Calculated properties

r2SCAN+rVV10 predicts that W4SeTe7 [Pm] has a bulk modulus B of 41 GPa.
PBE predicts that the (11-20) facet of GaAlAsSb [R3m, no. 160] (8.3 Å film) has a calculated E$_{gap}$ of 0.80 eV.
PBEsol gives a neutral missing Al atom (next to 11 Al and 1 Ni) in NiAl$_7$ [P-1, no. 2] (32-atom cell, Al-rich) a defect formation energy of 0.61 eV.
PET-OMAD-S (machine-learned potential) gives the (100) facet of WMoN$_2$ [Pmm2, no. 25] (4.3 Å film) an E$_{surf}$ of 2.27 J m⁻².
r2SCAN+rVV10 predicts that the (100) facet of Ge$_2$Si [Imma, no. 74] (7.9 Å film, hydrogen-capped) has a VBM depth below vacuum of 4.64 eV.
In experiments on bulk GaAs (ZnS type, F-43m), the band gap is 1.35 eV (298 K). PBE+D3(BJ) gives the (10-10) facet of wurtzite GaAs [P6$_3$mc, no. 186] (10.4 Å film) a calculated E$_{gap}$ of 0.98 eV.
PBE predicts that a neutral missing N atom (site 2 of 6) in Sc$_2$InAl$_3$N$_6$ [Amm2, no. 38] (24-atom cell, from the pure elements) has a defect formation energy of 2.13 eV.
Experimentally, bulk CdSnO3 (Pnma) has a band gap of 3.0 eV (powder). PBE predicts that the (001) facet of CdSnO$_3$ [C2/m, no. 12] (21.1 Å film) has a calculated minimum direct band gap of 0.955 eV.
SevenNet-0 (machine-learned potential) predicts that a neutral missing S atom in PbTiO$_2$S [P4mm, no. 99] (30-atom cell, from the pure elements) has a defect formation energy of 1.95 eV.
PBEsol gives a (001) film of HfO2 (about 8 Å thick) a unit-cell parameter a of 5.078 Å, a b lattice parameter of 5.157 Å, an average distance from each atom to its closest neighbor of 1.987 Å and a height difference Δz between the highest and lowest atoms of 7.191 Å.
r2SCAN predicts that a neutral missing Si atom (site 4 of 5) in Ge$_7$Si$_5$ [Cm, no. 8] (36-atom cell) (remark: doubtful: the moment doesn't fit the electron count, so bands are partly filled on this k-mesh) has a M$_{tot}$ per cell of 0.562 Bohr magnetons and a maximum local spin moment of 0.096 Bohr magnetons.
PBE+D3(BJ) predicts that a sheet of 3R-MoSe2 [R3m] (4 layers) (remark: doubtful) has an electron affinity of 4.16 eV.
SevenNet-l3i5+D3(BJ) (machine-learned potential) gives a sheet of Al2TeSe [R3m] (3 layers) a cleavage energy E$_{cl}$ of 0.24 J m⁻².
PBE gives the (11-20) facet of Nb$_3$W$_2$Mo [P3m1, no. 156] (9.1 Å film) a calculated E$_{gap}$ of 0.00 eV.
r2SCAN predicts that a neutral missing N atom in Y$_3$AlN$_4$ [P-43m, no. 215] (32-atom cell) has a max. displacement of host atoms of 0.242 Å.
PBE predicts that YSc$_4$N$_5$ [Immm, no. 71] (remark: doubtful: it includes the strain energy of another functional's geometry) has a formation energy from the elements of -1.84 eV per atom.
PBE+D4 predicts that the (101) facet of theta-Al$_2$Cu [I4/mcm, no. 140] (7.5 Å film) has a density of states N(E) averaged over approximately E$_F$ ± 0.2 eV of 0.355 states/eV per atom.
r2SCAN predicts that the (10-10) facet of CsNiCl3-type CsCdBr$_3$ (13.2 Å film) has an average distance from each atom to its closest neighbor of 2.975 Å, a geometric slab thickness excluding atomic radii of 11.18 Å and a separation of the closest pair of atoms of 2.762 Å.
r2SCAN gives In$_4$Ga$_2$P$_3$As$_3$ [P1, no. 1] a unit-cell parameter a of 4.143 Å, a b lattice parameter of 7.188 Å and a c-axis lattice parameter of 10.97 Å.
PBE predicts that Hg4Zn4Se3STe4 [Pm] has a ρ$_{calc}$ of 6.480 g/cm³, an average distance from each atom to its closest neighbor of 2.612 Å, a unit-cell parameter a of 7.527 Å, a b lattice parameter of 4.353 Å, a c-axis lattice parameter of 14.64 Å and a ∠(a, c) of the conventional cell of 99.94 °.
PBEsol predicts that TiLi [P4/nmm, no. 129] has a cell volume per atom of 18.0 Å³ per atom.
PBE gives the (10-10) facet of HfW$_5$N$_6$ [P-31m, no. 162] (4.3 Å film) an E$_{surf}$ of 2.42 J m⁻².
HSE06 predicts that Ge4O16Si2SnTi [Pmm2] (remark: doubtful: it includes the strain energy of another functional's geometry) has an energy of mixing ΔE$_{mix}$ (reference states: SnGe$_2$SiO$_8$ and TiGe$_2$SiO$_8$, both in space group Pmmn) of 2.677 meV per atom.
PBEsol predicts that neutral interstitial O in Hf$_2$Zr$_2$C$_3$N [R-3m, no. 166] (32-atom cell, from the pure elements) has a defect formation energy of 0.83 eV.
PBE gives HfTiC [Cmmm, no. 65] a bulk modulus B of 180 GPa.
LDA gives the (110) facet of Y$_2$Sc$_2$InN$_5$ [I4/mmm, no. 139] (4.8 Å film) an electron affinity of 2.79 eV.
PET-OMAD-S+D3(BJ) (machine-learned potential) predicts that the (110) surface of ZnO [F-43m] (8.2 Å film) has an E$_{surf}$ of 1.38 J m⁻².
PBEsol gives the (110) facet of NaAgO [I4/mmm, no. 139] (19.9 Å film) an electron affinity of 2.59 eV.
HSE06@PBE predicts that the (010) facet of alumotantite (AlTaO$_4$) (16.9 Å film) has a calculated minimum direct band gap of 5.261 eV.
SevenNet-l3i5 (machine-learned potential) predicts that a neutral missing Si atom (14-fold site) in HfTiSi$_4$ [F222, no. 22] (36-atom cell, from the pure elements) has a defect formation energy of 1.55 eV.
When CuS2 (Pa-3) is measured, a = 5.79 Å (cubic, synthesised at high pressure). PBE gives pyrite-type CuS$_2$ a unit-cell parameter a of 5.821 Å.
PBEsol predicts that neutral antisite Al on the As sublattice (site 3 of 5) in Al$_8$P$_3$As$_5$ [Pm, no. 6] (32-atom cell) (remark: doubtful) has a M$_{tot}$ per cell of 0.111 Bohr magnetons and a maximum local spin moment of 0.010 Bohr magnetons.